Calculated properties

## Ti-Pd compound TiPd3 (#139)
PBEsol results
ΔEf: -0.63 eV/atom
lab value: TiPd3 (P63/mmc): formation enthalpy -260 kJ/mol